Computed values

Pt6Ge2Si (space group P-6), (11-20) in-plane biaxial strain of -2.4% / MACE-MPA-0 (machine-learned potential) / average volume per atom: 15.4 Å³/atom
Ni2Pt2SiGe3 (space group Pm), (001) in-plane biaxial strain of +3% / PBE / average volume per atom: 15.5 Å³/atom
Zn2Mg3O5 (space group R-3m), (0001) in-plane biaxial strain of -1.5% / PBE / average volume per atom: 9.6 Å³/atom
Al2Ti4CN (space group P-3m1), under 10 GPa / PBEsol / average volume per atom: 12.5 Å³/atom
GeSi5N8 (space group Pm) / SevenNet-0+D3(BJ) (machine-learned potential) / average volume per atom: 10.8 Å³/atom
ScGe2NbO8 (space group I-4), uniaxial strain ε = -1% along [001] / PBEsol / average volume per atom: 9.9 Å³/atom
FeAu (space group R-3m) / PBE / average volume per atom: 15.3 Å³/atom
FeAlO3 (space group R32), at 6 GPa / PET-OMat-S (machine-learned potential) / average volume per atom: 9.4 Å³/atom; vs measured: FeAlO3 (Pna21) at ambient pressure: volume 9.85 Å³/atom (298 K, diffraction)
CoPd2Ni (space group P4/mmm) / PBE / average volume per atom: 13.3 Å³/atom
GaNaK2P2 (space group Ibam) / PET-OMAD-S (machine-learned potential) / average volume per atom: 25.0 Å³/atom; vs measured: volume 25.56 Å³/atom (diffraction)
GaIn3SbP3 (space group R3m) / LDA / average volume per atom: 25.4 Å³/atom
CSi5 (space group P-6m2), (0001) in-plane biaxial strain of +0.5% / Tersoff (force field) / average volume per atom: 16.5 Å³/atom
WNbSe3Te (space group P3m1), (0001) in-plane biaxial strain of -1.5% / PBE+D3(BJ) / average volume per atom: 21.0 Å³/atom
Sn2CdZnO6 (space group Cm) / SevenNet-l3i5 (machine-learned potential) / average volume per atom: 14.0 Å³/atom
NiAs-type PtSn (space group P63/mmc) / CHGNet 0.3.0 (machine-learned potential) (remark: doubtful: it relaxed to a cell whose proportions differ from the given one's by over 8%) / average volume per atom: 20.7 Å³/atom; vs measured: volume 19.78 Å³/atom (diffraction)
alumina (space group Pnnm), under 8 GPa / PBE / average volume per atom: 11.4 Å³/atom; vs measured: Al2O3 (R-3c) at ambient pressure: volume 8.47 Å³/atom (diffraction)